DFT results

Sr₂Hg₄CdAl (R3̄m, no. 166) was studied in PET-OMAD-S (machine-learned potential), where its lowest optical phonon at the zone centre (negative if imaginary) equals 24.34 cm⁻¹.
Experimentally, unstrained SnO2 (P42/mnm) has a volume of 11.91 Å³/atom (diffraction). Within GGA-PBEsol, SnO2 (C2) (+2% biaxial strain in the (001) plane) is found to have a volume of 27.4 Å³ per atom.
Within GGA-PBE, ordered In₁.₅Al₀.₅O₃ (R3, no. 146) is found to have an electron effective mass of 0.19 electron masses.
IrPdGe₂ (Pmc2₁, no. 26) was studied in LDA, where its density of states within about 0.2 eV of the Fermi level equals 0.197 states/eV per atom.
Within RPBE, ordered CuS₀.₄Se₀.₄Te₀.₂ (R3m, no. 160) is found to have a formation energy of 0.01 eV per atom.
Within SevenNet-l3i5 (machine-learned potential), InGaAl4N6 (Cm) (-0.75% uniaxial strain along [010]) is found to have a volume of 11.6 Å³ per atom.
Within GGA-PBE, BaSrTi2O6 (P4/mmm) (-0.5% uniaxial strain along [001]) is found to have a lattice constant a of 3.993 Å, a lattice constant c of 7.932 Å, a density of 5.470 g/cm³, a mean distance to the nearest neighbour of 2.143 Å, a shortest distance from Ba to its first shell of neighbours of 2.824 Å and a longest distance from Ba to its first shell of neighbours of 2.863 Å.
Measurements on unstrained MoS2 (P63/mmc) find a highest zone-centre phonon of 470 cm⁻¹ (300 K, infrared reflectivity). 3R-MoS₂ ((0001) plane strained biaxially by +2.25%, remaining dimensions unchanged) was studied in PBE+D3(BJ) (remark: without LO-TO splitting), where its highest zone-center phonon equals 452 cm⁻¹.
CoGa2Te4 (P-42m) was studied in LDA, where its calculated band gap equals 0.00 eV.
ordered In₀.₅Al₁.₅O₃ (R3, no. 146) (biaxial ε_∥ = +0.75%, (101̄0) plane) was studied in GGA-PBE, where its electron effective mass equals 0.34 electron masses.
Within GGA-PBEsol, InGaPSb (Pmm2) is found to have a density of 5.217 g/cm³, a mean distance to the nearest neighbour of 2.519 Å, a lattice constant a of 4.185 Å, a lattice constant b of 4.250 Å, a lattice constant c of 6.035 Å and a mean distance from the Sb site to its 4 nearest neighbours of 2.689 Å.
IrNiSi₂ (Pmn2₁, no. 31) was studied in WC, where its density of states within about 0.2 eV of the Fermi level equals 0.179 states/eV per atom.